r2SCAN run on AgKBr2 (P4/nmm, tetragonal) finished: V/N = 33.2 A^3/atom
PBEsol run on anti-NiAs-type NbN finished: V/N = 10.4 A^3/atom; vs expt.: volume = 10.55 Å³/atom (diffraction)
HSE06 run on V2BaO6 (C222, orthorhombic) finished: V/N = 15.9 A^3/atom
HSE06 run on GaAl2CuLa (I4mm, tetragonal), biaxially strained by -3% in the (001) plane finished: V/N = 18.9 A^3/atom
GFN1-xTB (tight binding) run on wurtzite GaAs (P63mc), -1.5% biaxial strain in the (11-20) plane finished: V/N = 23.6 A^3/atom; vs expt.: unstrained GaAs (F-43m): volume = 22.59 Å³/atom (diffraction)
PBEsol run on GaPtNiCa2 (Imm2, orthorhombic), external pressure of 6 GPa finished: V/N = 18.4 A^3/atom
PBEsol run on η-Hf3N2 finished: V/N = 13.6 A^3/atom
HSE06 run on alpha-Mg2C3, biaxially strained by -2.4% in the (001) plane finished: V/N = 12.2 A^3/atom
LDA run on monoclinic WZnO4, +2.4% uniaxial strain parallel to [001] finished: V/N = 10.7 A^3/atom; vs expt.: unstrained WZnO4 (P2/c): volume = 11.07 Å³/atom (293 K, diffraction)
HSE06 run on Lu2YLa3Se3S3 (Cm, monoclinic) finished: V/N = 23.9 A^3/atom
r2SCAN run on AlCu2 (C2/m, monoclinic) finished: V/N = 12.5 A^3/atom
PBEsol run on ordered Ta0.5Nb1.5Ni (Fmm2, orthorhombic) finished: V/N = 15.2 A^3/atom
r2SCAN run on Si3C (Pmn2_1, orthorhombic), biaxially strained by -1% in the (100) plane finished: V/N = 14.5 A^3/atom
HSE06 run on Fe5Zr (F-43m, cubic) finished: V/N = 14.1 A^3/atom
MACE-MPA-0 (machine-learned potential) run on YVOSe2 (C2/m), at 5 GPa finished: V/N = 17.8 A^3/atom
CHGNet 0.3.0 (machine-learned potential) run on ZnTi2N MAX phase finished: V/N = 13.2 A^3/atom
MACE-MPA-0 (machine-learned potential) run on ZnSrLiF6 (P312, trigonal), biaxially strained by +1.5% in the (0001) plane finished: V/N = 14.4 A^3/atom
LDA run on CdInSbTe (R3m) finished: V/N = 33.0 A^3/atom
PBEsol run on ordered Ba0.25Ca0.75Si2 (R32, rhombohedral) finished: V/N = 21.9 A^3/atom
r2SCAN run on Ag2CaSe2 (P-3m1, trigonal) finished: V/N = 23.2 A^3/atom
PBEsol run on AlInS3 (R3c, rhombohedral), -3% uniaxial strain parallel to [0001] finished: V/N = 18.9 A^3/atom
GAM run on TaRu5Si4 (P4/mmm), -0.75% biaxial strain in the (110) plane finished: V/N = 12.7 A^3/atom
HISS run on L21 AlFeCo2, biaxially strained by -3% in the (001) plane finished: V/N = 11.2 A^3/atom
MS1 run on Zn2BaP2 (I4/mmm, tetragonal) finished: V/N = 21.4 A^3/atom; vs expt.: volume = 21.37 Å³/atom (diffraction)
LDA run on In2CuSrGe (I4mm, tetragonal) finished: V/N = 21.6 A^3/atom
PBEsol run on CdTe (P4_2/mnm, tetragonal) finished: V/N = 36.0 A^3/atom; vs expt.: CdTe (F-43m): volume = 34.01 Å³/atom (diffraction)
PBEsol run on MgNi2In (P63/mmc) finished: V/N = 14.9 A^3/atom
MS-B86bl run on Zn2MgO3 (I4/mmm, tetragonal) (remark: doubtful: the cell isn't fully relaxed) finished: V/N = 9.9 A^3/atom
HISS+SOC run on Nb2BaO6 (C2/m, monoclinic), -2.4% uniaxial strain parallel to [001] finished: V/N = 15.2 A^3/atom; vs expt.: unstrained Nb2BaO6 (P21/c): volume = 13.86 Å³/atom (diffraction)
SCAN+rVV10 run on CaS2O6 (R3, rhombohedral) finished: V/N = 16.5 A^3/atom
PET-OMat-S (machine-learned potential) run on NbOsAs (F-43m) finished: V/N = 18.3 A^3/atom
MACE-MPA-0 (machine-learned potential) run on PdBaSe2O6 (C2/c, monoclinic) finished: V/N = 17.8 A^3/atom